{"formula": "Cd5STe5Zn", "sg": "P3m1", "xc": "TM", "remark": "doubtful: it includes the strain energy of another functional's geometry", "formation energy [eV/atom]": -0.35}
{"formula": "NaRhTe2", "sg": "R-3m", "xc": "r2SCAN+D3(BJ)-ATM", "remark": "without LO-TO splitting", "highest zone-center phonon frequency [cm-1]": 201}
{"formula": "Ba3SrTa2S9", "sg": "P-3m1", "xc": "PBEsol", "lowest optical phonon at the zone centre (negative if imaginary) [cm⁻¹]": -88.42}
{"formula": "AsBa4BiMg2Sb2", "sg": "Pm", "xc": "AM05", "remark": "doubtful: it includes the strain energy of another functional's geometry", "formation energy [eV/atom]": -0.87}
{"formula": "AuPtSn4", "sg": "P4/mmm", "xc": "HSE06", "lowest optical phonon at the zone centre (negative if imaginary) [cm⁻¹]": 43.15}
{"formula": "vanadium(II) selenide", "sg": "P6_3/mmc", "case": "uniaxially strained by +2% along [0001]", "xc": "BLYP", "remark": "not the ground state", "volume [Å³/atom]": 20.5, "measured": "unstrained VSe (P63/mmc): volume 16.59 Å³/atom (diffraction)"}
{"formula": "B2Cu2SSe3", "sg": "C2", "xc": "LDA", "mean electron effective mass [m_e]": 0.41}
{"formula": "BIn3N3P", "sg": "P3m1", "case": "(11-20)-plane biaxial strain: +2%", "xc": "MACE-MPA-0 (machine-learned potential)", "volume [Å³/atom]": 15.8}
{"formula": "TiNbMoCu", "sg": "F-43m", "case": "+0.5% biaxial strain in the (001) plane", "xc": "r2SCAN", "density [g/cm³]": 8.006, "mean distance to the nearest neighbour [Å]": 2.725, "shortest distance from Nb to its first shell of neighbours [Å]": 2.725, "longest distance from Nb to its first shell of neighbours [Å]": 2.725, "strain normal to the (001) plane [%]": -0.678}
{"formula": "HfLu3Pd4", "sg": "Cm", "xc": "HSE06", "formation energy [eV/atom]": -0.98}
{"formula": "Al2AsGaIn2P4", "sg": "Imm2", "xc": "HSEsol", "theoretical band gap [eV]": 1.96}
{"formula": "FK2O2Rh", "sg": "P-3m1", "xc": "LDA", "remark": "doubtful: it includes the strain energy of another functional's geometry", "formation energy [eV/atom]": -1.88}
{"formula": "Ni2PtSi3", "sg": "P4/mmm", "xc": "HSE06", "density of states within about 0.2 eV of the Fermi level [states/eV per atom]": 0.204}
{"formula": "KAlSnO4", "sg": "I-4", "xc": "PBEsol+D3(BJ)", "remark": "doubtful", "hole mass (harmonic mean over directions) [m_e]": 3.855}
{"formula": "InGa3P2As2", "sg": "Pm", "xc": "LAK", "remark": "doubtful: it includes the strain energy of another functional's geometry", "formation energy [eV/atom]": -0.45}
{"formula": "NaSbTe2", "sg": "R3m", "xc": "PBEsol", "elastic constant C13 [GPa]": 18.66, "elastic constant C33 [GPa]": 52.67, "elastic constant C44 [GPa]": 10.37, "Poisson's ratio (Hill average)": 0.305, "longitudinal speed of sound in a polycrystal [km/s]": 3.082, "transverse speed of sound in a polycrystal [km/s]": 1.634}
{"formula": "Ag2Al", "sg": "C2/c", "xc": "SevenNet-l3i5 (machine-learned potential)", "volume [Å³/atom]": 17.1}
{"formula": "lanthanum orthotantalate", "sg": "C2/m", "xc": "r2SCAN+D3(BJ)-ATM", "formation energy [eV/atom]": -3.40}
{"formula": "B4LuY3", "sg": "Cm", "case": "+1.6% biaxial (001) strain at constant perpendicular cell length", "xc": "PBEsol", "theoretical band gap [eV]": 0.00}
{"formula": "PtRu7", "sg": "P-6m2", "xc": "r2SCAN", "volume [Å³/atom]": 13.7}
{"formula": "CaHPZn", "sg": "R-3m", "xc": "PBEsol", "elastic constant C13 [GPa]": 29.41, "elastic constant C33 [GPa]": 112.4, "elastic constant C44 [GPa]": 48.44, "Poisson's ratio (Hill average)": 0.197, "longitudinal speed of sound in a polycrystal [km/s]": 6.148, "transverse speed of sound in a polycrystal [km/s]": 3.776}
{"formula": "AgI4Li2Na", "sg": "I-42m", "case": "uniaxially strained by -3% along [110]", "xc": "MACE-MPA-0 (machine-learned potential)", "volume [Å³/atom]": 37.1}
{"formula": "hexagonal cadmium monosulfide", "xc": "LDA", "volume [Å³/atom]": 24.1, "measured": "volume 25.12 Å³/atom (diffraction)"}
{"formula": "MgLaGe2", "sg": "P4/mmm", "xc": "r2SCAN", "density of states within about 0.2 eV of the Fermi level [states/eV per atom]": 0.454, "mean Fermi velocity [10⁵ m/s]": 7.344}
{"formula": "Si3Sn", "sg": "R3m", "case": "(0001)-plane biaxial strain: -1.6%", "xc": "PBEsol on HSE06 bands+SOC", "electron mobility at 300 K (normal to the strained plane) [cm²/(V s)]": 816.6}
{"formula": "dicalcium stannate", "sg": "Pbam", "case": "(001)-plane biaxial strain: -1.5%", "xc": "rigid-ion Morse (force field)", "energy relative to the unstrained cell [meV/atom]": 4.721, "mean in-plane stress, positive in tension [GPa]": -3.883}
{"formula": "Ag2Cs3I", "sg": "P4/mmm", "xc": "PBEsol", "volume [Å³/atom]": 42.5}
{"formula": "CoNi3Pd2Pt2", "sg": "C2/m", "xc": "PBEsol", "density of states within about 0.4 eV of the Fermi level [states/eV per atom]": 1.405, "spin polarisation near the Fermi level [%]": -53.53, "shear modulus (Hill average) [GPa]": 97.69, "Young's modulus (Hill average) [GPa]": 256.9, "highest zone-centre vibration of the computed cell [cm⁻¹]": 272.4, "largest spin moment on one atom [μB]": 1.968}
{"formula": "AgGeBi", "sg": "P3m1", "xc": "r2SCAN", "theoretical band gap [eV]": 0.00}
{"formula": "Ca4N6NbTa", "sg": "C2", "xc": "PBEsol", "lowest optical phonon at the zone centre (negative if imaginary) [cm⁻¹]": 100.4, "mean electronic relative permittivity": 6.697, "long-wavelength refractive index (mean over directions)": 2.588}
{"formula": "delta′-niobium(III) nitride", "sg": "P6_3/mmc", "case": "uniaxially strained by +1.6% along [0001]", "xc": "r2SCAN+rVV10", "density of states within about 0.2 eV of the Fermi level [states/eV per atom]": 0.180, "mean Fermi velocity [10⁵ m/s]": 4.191, "energy relative to the unstrained cell [meV/atom]": 4.687, "uniaxial stress, positive in tension [GPa]": 9.824}
{"formula": "CaPt3SrZn", "sg": "R3m", "case": "pressure: 20 GPa", "xc": "revTPSS", "density of states within about 0.2 eV of the Fermi level [states/eV per atom]": 0.249}